{"formula": "ordered Ba0.5Sr0.5F2", "sg": "R-3m", "case": "(11-20)-oriented surface, 6.4 Å thick film", "xc": "GGA-PBEsol", "calculated minimum direct energy gap [eV]": 5.263}
{"formula": "WMoSe4", "sg": "P-6m2", "case": "neutral H interstitial, 24-atom cell", "xc": "HSE06", "remark": "doubtful", "total magnetization of the cell [μ_B]": 0.500, "maximum spin magnetic moment on a single atom [μ_B]": 0.149}
{"formula": "ordered Hf0.4Zr0.2Ti0.4N", "sg": "I4/mmm", "xc": "PW91", "density of states within about 0.2 eV of the Fermi energy [states/eV per atom]": 0.391}
{"formula": "Al7 Cu1", "sg": "C2/m", "case": "neutral Cu antisite on the Al site (Cu_Al) (site 2 of 4), in the copper-rich limit, using a cell of 32 atoms", "xc": "PET-OMat-S (machine-learned potential)", "ΔE_f [eV]": -0.19}
{"formula": "Ge1 Hf1 Mg2 O6", "sg": "R3", "case": "Ga incorporated on the Hf sublattice (Ga_Hf), 1 in every 4 substituted", "xc": "GGA-PBEsol", "energy of substitution [eV]": 6.62}
{"formula": "Mo2 W1", "sg": "P-3m1", "xc": "rev-vdW-DF2", "density of states within about 0.4 eV of the Fermi energy [states/eV per atom]": 0.606}
{"formula": "Mo1 O4 Ta1", "sg": "P2_1/c", "case": "(001)-oriented surface, 7.4 Å thick film", "xc": "PET-MAD-S 1.6 (machine-learned potential)", "specific surface energy [J/m2]": 1.35}
{"formula": "Cs2 Ge1 I6", "sg": "Fm-3m", "case": "(111)-oriented surface, 19.6 Å thick film", "xc": "r²SCAN", "E_vac − E_F [eV]": 5.67}
{"formula": "Sc3Y2N5", "sg": "I4/mmm", "xc": "GGA-PBEsol", "unit-cell parameter a [Å]": 3.292, "c lattice constant [Å]": 23.08, "density [g cm⁻³]": 5.081, "mean nearest-neighbour (NN) spacing [Å]": 2.234, "average bond length from Y to its 6 closest atoms [Å]": 2.365}
{"formula": "Mo1 Re1 S4", "sg": "Pmmn", "xc": "PBE+D3(BJ)", "density of states within about 0.4 eV of the Fermi energy [states/eV per atom]": 0.413}
{"formula": "trigonal strontium digermanide", "case": "neutral interstitial N atom (N_i), 27-site supercell", "xc": "GGA-PBE", "max. displacement of host atoms [Å]": 0.312}
{"formula": "Au1 Cu1 Sn2", "case": "(10-10) surface slab, ~8 Å thick, outermost Sn replaced by In", "xc": "GGA-PBE", "density of states within about 0.2 eV of the Fermi energy [states/eV per atom]": 0.360}
{"formula": "beta-Si3N4", "sg": "P63/m", "case": "neutral N vacancy (site 1 of 2), 42-atom cell", "xc": "HSE06", "calculated largest eigenvalue gap in the neighborhood of the Fermi level [eV]": 3.132, "calculated energy separation between the highest filled and lowest empty states [eV]": 0.000, "total magnetization of the cell [μ_B]": 1, "maximum spin magnetic moment on a single atom [μ_B]": 0.111, "measured": "undoped Si3N4 (amorphous): band gap = 5.0 eV (298 K)"}
{"formula": "ordered Mg0.25Zn0.75O", "sg": "P3m1", "case": "Se incorporated on the O sublattice (Se_O) (site 4 of 4), 1 in every 16 substituted", "xc": "HSE06@PBE", "calculated largest eigenvalue gap in the neighborhood of the Fermi level [eV]": 1.707, "calculated energy separation between the highest filled and lowest empty states [eV]": 1.707, "measured": "Mg0.25Zn0.75O (alloy, wurtzite, P63mc): band gap = 3.8 eV (film, 300 K, optical absorption)"}
{"formula": "monoclinic gallium(III) selenide", "xc": "BLYP", "remark": "doubtful: it includes the strain energy of another functional's geometry", "formation enthalpy [eV atom⁻¹]": -0.59, "measured": "Ga2Se3 (phase not stated): formation enthalpy = -0.841 eV/atom (298 K, emf cell)"}
{"formula": "Co5 N2 Pd3", "sg": "I4/mmm", "xc": "GGA-PBE", "magnetic moment per atom [μB per atom]": 0.92}
{"formula": "InAlAsSb", "sg": "R3m", "case": "(11-20) surface, 8.7 Å film", "xc": "PET-OMat-S (machine-learned potential)", "specific surface energy [J/m2]": 0.48}
{"formula": "shandite-type Ni3Sn2S2", "case": "Te incorporated on the S sublattice (Te_S), 1 in every 8 substituted", "xc": "GGA-PBEsol", "remark": "doubtful", "density of states within about 0.4 eV of the Fermi energy [states/eV per atom]": 0.499}
{"formula": "CaRuO3", "sg": "Pnma", "xc": "GGA-PBEsol", "remark": "doubtful", "atomic volume [Å3/atom]": 11.1, "measured": "volume = 11.29 Å³/atom (diffraction)"}
{"formula": "Si4 Ta1 Ti1", "sg": "Amm2", "case": "neutral Si vacancy defect (v_Si) (site 4 of 4), 30-atom cell, chemical potentials of the pure elements", "xc": "PET-OMAD-S (machine-learned potential)", "ΔE_f [eV]": 1.07}
{"formula": "ordered In0.25Ga0.75N", "sg": "Pm", "case": "Si incorporated on the Ga sublattice (Si_Ga) (site 3 of 3), 16.7% Si substitution", "xc": "GGA-PBEsol", "unit-cell parameter a [Å]": 5.353, "unit cell dimension b [Å]": 3.233, "c lattice constant [Å]": 5.640, "average nearest-neighbor distance at the 4-coordinate dopant site [Å]": 1.797, "volumetric strain based on volume per atom [%]": -1.014}
{"formula": "Al2 Cu1", "case": "(101) surface slab, ~10 Å thick", "xc": "GGA-PBE", "density of states within about 0.2 eV of the Fermi energy [states/eV per atom]": 0.406}
{"formula": "InBNP", "sg": "P3m1", "case": "(11-20) surface, 6.8 Å film", "xc": "MACE-MPA-0 (machine-learned potential)", "specific surface energy [J/m2]": 0.52}
{"formula": "ordered Hf0.5Zr0.5O2", "sg": "Pmmn", "case": "(010)-oriented surface, 7.1 Å thick film", "xc": "revPBE", "remark": "doubtful: it includes the strain energy of another functional's geometry", "specific surface energy [J/m2]": 0.74}
{"formula": "cadmium titanate", "sg": "R3c", "xc": "HSE06", "calculated VBM–CBM gap [eV]": 4.10, "measured": "CdTiO3 (phase not stated): band gap = 2.8 eV"}
{"formula": "monoclinic GaAlO3", "sg": "C2/m", "case": "(100)-oriented surface, 11.5 Å thick film", "xc": "HSE06@PBE", "E_vac − E_CBM [eV]": 2.93}
{"formula": "epsilon-Cu3Sn", "sg": "Pmmn", "case": "(100)-oriented surface, 4.3 Å thick film", "xc": "LDA (VWN)", "remark": "doubtful: it includes the strain energy of another functional's geometry", "specific surface energy [J/m2]": 1.29}
{"formula": "Al5 Cu1", "sg": "P2/m", "xc": "PET-MAD-S 1.6 (machine-learned potential)", "formation enthalpy [eV atom⁻¹]": -0.04}
{"formula": "Mo1 Re1 S3 Se1", "sg": "Pmn2_1", "case": "2D form, 2-layer", "xc": "PBE+D3(BJ)", "remark": "doubtful", "E_vac − E_F [eV]": 4.10}
{"formula": "S6 Sn2 Zr1", "sg": "C2/m", "case": "2D form, 2-layer", "xc": "LDA", "IP [eV]": 6.76}
{"formula": "Be3 S2 Te2 Zn1", "sg": "R3m", "case": "(11-20)-oriented surface, 9.6 Å thick film", "xc": "GGA-PBE", "specific surface energy [J/m2]": 0.28}
{"formula": "Bi1 Pd2 Sb1", "sg": "P-6m2", "case": "(11-20)-oriented surface, 8.4 Å thick film", "xc": "GGA-PBE", "specific surface energy [J/m2]": 0.66}